Computed values

compound & symmetry & experimental value & method & formation energy [eV/atom] \\
\hline
LiAlTe2 & P3m1 & - & r2SCAN+D3 & -0.69 \\
LaP (lanthanum phosphide) & P6$_3$/mmc, hexagonal & LaP (NaCl type, Fm-3m): formation enthalpy = -72.2 kcal/mol & GGA-PBE & -1.50 \\
La$_5$Nb$_3$N$_{10}$ & P4mm, tetragonal & - & r²SCAN & -1.49 \\
CsLiZrF$_6$ & P312, trigonal & - & r²SCAN & -3.66 \\
Cd$_3$FeSe$_4$ & P$\bar{4}$m2, tetragonal & - & r²SCAN & -0.63 \\
β-hafnium nitride iodide & - & - & r2SCAN+D3 & -1.63 \\
K4MnAsCl3 & P4/nmm & - & GGA-PBE & -1.36 \\
MnPdZnAl & F$\bar{4}$3m, cubic & - & r²SCAN & -0.42 \\
CaEuNH & R$\bar{3}$m, rhombohedral & - & r²SCAN & -0.94 \\
AlTiMoO$_6$ & Cmmm, orthorhombic & - & r²SCAN & -2.82 \\
MgAlCrO4 & Imma & - & r2SCAN+U & -2.95 \\
AgCuMnTe$_2$ & Cc, monoclinic & - & r²SCAN & -0.22 \\
ScAu & Pm$\bar{3}$m, cubic & formation enthalpy = -152 kJ/mol & GGA-PBE & -0.82 \\
Zr$_2$WRe$_3$ & P6$_3$/mmc, hexagonal & - & GGA-PBE & -0.31 \\
SmAgSb$_2$ & P4/nmm, tetragonal & - & GGA-PBEsol & -0.71 \\
CsRbO & F$\bar{4}$3m, cubic & - & r2SCAN+rVV10 & -1.12 \\
Ag$_2$CdSnSe$_4$ & Pmn2$_1$, orthorhombic & Ag2CdSnSe4 (orthorhombic, Cmc21): formation enthalpy = -300.8 kJ/mol (298 K, EMF) & r2SCAN+rVV10 & -0.39 \\
NiCuSi & P63/mmc & - & r²SCAN & -0.27 \\
Li$_7$Pt$_2$As$_3$ & P3m1, trigonal & - & GGA-PBE & -0.65 \\
BaAu$_2$Se$_2$ & C2/m, monoclinic & - & r²SCAN & -0.98 \\
K$_2$O (potassium oxide) & R$\bar{3}$m, rhombohedral & K2O (Fm-3m): formation enthalpy = -86 kcal/mol (298 K) & vdW-DF3-opt2 & -1.15 \\
LaBC$_2$N$_2$ & R$\bar{3}$m, rhombohedral & - & r²SCAN & -0.24 \\
Mo$_5$Sb$_4$ & I4/m, tetragonal & - & r²SCAN & 0.06 \\
Mo$_2$MnB$_2$ & P4/mbm, tetragonal & - & GGA-PBE & -0.47 \\